Calculated properties

## BaZn2 (Imma)
PBEsol results
volume: 24.4 Å³/atom

## rutile VO$_2$ (P4$_2$/mnm, No. 136)
HSE06 results
volume: 9.7 Å³/atom
experiment: volume 9.77 Å³/atom (diffraction)